Simulation summary

| compound | space group | case | theory | remark | highest zone-center phonon [cm⁻¹] | experiment |
|---|---|---|---|---|---|---|
| ZnCr2O4 (zinc chromite) | I4_1/amd, #141 | - | PET-OMat-S+D3(BJ) (machine-learned potential) | doubtful; without LO-TO splitting | 663 | ZnCr2O4 (cubic spinel, Fd-3m): highest zone-centre phonon = 688 cm⁻¹ (single crystal, 300 K, Raman scattering) |
| WO3 (tungsten trioxide) | Pm-3m, #221 | biaxial ε∥ = +1.5%, (001) plane | DFT (PBEsol) | without LO-TO splitting | 568 | - |
| Cu2O | Pn-3m | +0.8% biaxial strain in the (110) plane | DFT (PBE) | without LO-TO splitting | 610 | unstrained Cu2O (cuprite, Pn-3m): highest zone-centre phonon = 605 cm⁻¹ (single crystal, infrared reflectance with Kramers-Kronig transformation) |
| gallium aluminum antimonide GaAl2Sb3 | P3m1, #156 | - | PET-OMAD-S (machine-learned potential) | without LO-TO splitting | 322 | - |
| beta-indium monoselenide | P6_3/mmc, #194 | biaxial ε∥ = +1%, (0001) plane | PBE+D3(BJ) | without LO-TO splitting | 220 | unstrained InSe (P63/mmc): highest zone-centre phonon = 227 cm⁻¹ (micro-Raman at room temperature) |
| LuTaO4 (lutetium tantalate) | P2_1/c, #14 | - | SevenNet-0 (machine-learned potential) | without LO-TO splitting | 828 | - |
| BN (boron nitride) | - | two-dimensional crystal, -1.2% uniaxial strain along the shortest lattice vector | PET-MAD-S 1.6 (machine-learned potential) | without LO-TO splitting | 1264 | - |
| tantalum niobium vanadium oxide TaNbV2O10 | P4, #75 | - | DFT (PBEsol) | without LO-TO splitting | 986 | - |
| Cd3Hg3S5Se | Cm, #8 | - | PET-OMat-S (machine-learned potential) | without LO-TO splitting | 269 | - |
| MoTe2 (molybdenum ditelluride) | - | two-dimensional crystal, uniaxial strain εyy = +1.6%, y in-plane and ⊥ shortest lattice vector | DFT-LDA | without LO-TO splitting | 294 | - |
| Fe-Pt-Pd-Ni compound Fe2PtPdNi4 | Pmmm, #47 | - | PET-OMat-S (machine-learned potential) | without LO-TO splitting | 253 | - |
| scandium gallium oxide ScGa3O6 | Cm, #8 | - | DFT (PBE) | without LO-TO splitting | 708 | - |